Simulation summary

At the PBE+D3 level, an isolated sheet of Sb8Te7S5 shows a conduction-band effective mass of 0.15 m₀.
At the HSE06@PBE level, a sheet of 3R-MoSe2 (space group R3m) (3 layers) shows a computed band gap of 1.38 eV. Experiment gives MoSe2 (R3m) an optical gap of 1.54 eV (nanostructure, 1 layer, photoluminescence).
According to HSE03, the Si3Ge2Sn (11-20) surface (space group P3m1) (8.1 Å film with H-terminated surfaces) has an ionisation energy of 4.87 eV.
According to r²SCAN+rVV10, an isolated sheet of LiBiCl4 (space group C2/m) (1L) has an ionisation energy of 7.76 eV.